Computed values

tetragonal Al4CoNi2Ta [P4/mmm]
functional: DFT (PBEsol)
calculated band gap: 0.00 eV

orthorhombic C5H5NO3 [Pnma]
functional: HSE06+D3(BJ)
calculated band gap: 5.12 eV

CaRuAs [P4/nmm]
functional: HSE06+D3(BJ)
calculated band gap: 0.00 eV

monoclinic FeNiPd2 [P2/m], at 8 GPa
functional: MN15-L
calculated band gap: 0.00 eV

tetragonal NiTi8Zn3 [P4/mmm]
functional: HISS
calculated band gap: 0.00 eV

AuSn [Immm]
functional: hybrid DFT (HSE06)
calculated band gap: 0.00 eV
expt.: AuSn (B8_1, P63/mmc): band gap = 0 eV (a metal, no gap)

trigonal MoO6SrTe [P312], same cell size and shape as SrMnTeO6
functional: hybrid DFT (HSE06)
calculated band gap: 1.43 eV

tetragonal ordered AlP0.2Sb0.8 [I-4], at 1.5 GPa
functional: hybrid DFT (HSE06)
calculated band gap: 1.74 eV

tetragonal C2CoSc [P4/nmm]
functional: PBEsol+DMFT
calculated band gap: 0.00 eV

HgS [R3m], on the lattice of CdS
functional: hybrid DFT (HSE06)
calculated band gap: 0.48 eV
expt.: unstrained HgS (α (trigonal)): band gap = 2.0 eV

cubic palladium diselenide, at 6 GPa
functional: PBEsol+DMFT
calculated band gap: 0.00 eV
expt.: PdSe2 (Pbca) at ambient pressure: band gap = 0.4 eV (powder, resistivity)

cubic F3InNb [Pm-3m], same cell size and shape as VInF3
functional: hybrid DFT (HSE06)
remark: doubtful: a missing or small moment may come from starting with too little spin, or none
calculated band gap: 0.00 eV

monoclinic AgCuMgZn6 [Cm]
functional: mBEEF
calculated band gap: 0.00 eV

K2TiN2 [P-3m1], +2.4% biaxial strain in the (0001) plane, other dimensions held
functional: hybrid DFT (HSE06)
calculated band gap: 0.00 eV

WMoCo8Al2 [P3m1]
functional: DFT (r2SCAN)
calculated band gap: 0.00 eV

tetragonal Cs3S4Ta [I-42m]
functional: hybrid DFT (HSE06)
calculated band gap: 3.66 eV